1. NaCrSe₂ in R3̄m: DFT-PBE (remark: doubtful) hole effective mass (harmonic mean over directions) 4.156 m₀
2. Hg₆PAs in P6̄m2, at 1 GPa: PBE+D3(BJ) volume change -1.880 %
3. Na4Ti3Mn2O12 in P-3: PBE+U mean atomic volume 11.1 Å³/atom
4. Ga₂NSb in R3m: DFT-PBE mean atomic volume 19.9 Å³/atom
5. Al3PAsSb in Imm2: DFT-PBE (remark: doubtful) static relative permittivity 12.2
6. CdTe, (111) plane strained biaxially by +1%: DFT-PBE (remark: without LO-TO splitting) ω_max(Γ) 129 cm⁻¹ [experiment: unstrained CdTe (F-43m): highest zone-centre phonon 141 cm⁻¹ (Raman scattering)]
7. Pb₂SnTiO₆ in R3m: DFT-PBE cell length a 5.742 Å, lattice parameter c 14.20 Å, crystallographic density D_x 8.316 g cm⁻³, mean nearest-neighbor separation 2.088 Å, minimum first-shell distance around O 1.919 Å, longest O–neighbour distance in the first coordination sphere 2.145 Å
8. PdPt₅Ge₃ in Amm2, at 12 GPa: DFT-PBEsol density of states within about 0.2 eV of the Fermi energy 0.213 states/eV per atom
9. TiSiO₄ in Cmmm: LDA+U electron band mass 0.87 m₀
10. Hf5Zr3N8 in Cm, -1% uniaxial strain along [010]: DFT-PBEsol mean atomic volume 11.5 Å³/atom
11. GaB₇N₈ in Imm2: DFT (LDA) electron band mass 0.57 m₀
12. 4H-Ge: DFT-PBE mean atomic volume 23.9 Å³/atom [experiment: Ge (Fd-3m): volume 22.63 Å³/atom (298 K, diffraction)]
13. In2GaAlN4 in Fmm2: vdW-DF mean atomic volume 14.1 Å³/atom
14. TaWC in P3m1: DFT-PBE heat of formation -0.37 eV/atom
15. Au₂Pt in P6₃/mmc: DFT-PBE (remark: doubtful: it includes the strain energy of another functional's geometry) heat of formation 0.17 eV/atom
16. Mo₂VReS₈ in Pmm2: DFT (LDA) density of states within about 0.4 eV of the Fermi energy 0.384 states/eV per atom
17. Pd₂GeSi in Pmn2₁, +1.5% axial strain in the [001] direction: DFT (LDA) computed electronic band gap 0.00 eV
18. Sn₃C₂Ge in Cm: MACE-MPA-0 (machine-learned potential) (remark: without LO-TO splitting) ω_max(Γ) 498 cm⁻¹
19. alpha-Ti in P6₃/mmc, (0001) plane strained biaxially by -1.6%: DFT-PBEsol density of states within about 0.2 eV of the Fermi energy 1.096 states/eV per atom, average electron speed at the Fermi level 2.677 10⁵ m/s
20. Sn4SSe2Te in Pmmm: PET-OMat-S (machine-learned potential) mean atomic volume 28.3 Å³/atom
21. Ge3Sn in P-4m2: GFN1-xTB (tight binding) C44 32.18 GPa, Poisson's ratio (Voigt–Reuss–Hill average) 0.327, hardness (Vickers, empirical estimate) 4.067 GPa, aggregate compressional wave velocity V_P 4.422 km/s, speed of sound (shear waves, polycrystal) 2.241 km/s, θ_D from elastic constants 252.3 K
22. TaNbO5 in P21/m, +3.6% biaxial strain in the (001) plane: DFT-PBEsol cell length a 3.982 Å, b 7.989 Å, lattice parameter c 6.676 Å, crystallographic density D_x 5.796 g cm⁻³, mean nearest-neighbor separation 1.959 Å, minimum first-shell distance around Ta 1.923 Å
23. Cd₂PbSSe₂ in I4̄m2: SevenNet-l3i5 (machine-learned potential) (remark: without LO-TO splitting) ω_max(Γ) 226 cm⁻¹
24. In₂SbAs in Pmm2: DFT-r2SCAN computed electronic band gap 0.00 eV [experiment: InAs0.50Sb0.50 (alloy, zinc blende, F-43m): band gap 0.11 eV (film, 5 K, magneto-infrared transmission)]